DFT results

WC run on NaLiS2 in P3m1, -0.75% biaxial strain in the (0001) plane finished: reciprocal of the direction-averaged inverse hole effective mass = 1.384 m0
B3LYP run on hieratite (K₂SiF₆), +3% equibiaxial strain in (001), other strain components zero finished: calculated min. direct gap = 9.251 eV [experiment: unstrained K2SiF6 (Fm-3m): optical gap 9.6 eV (powder, 7.3 K, exciton peak in synchrotron VUV luminescence excitation spectrum)]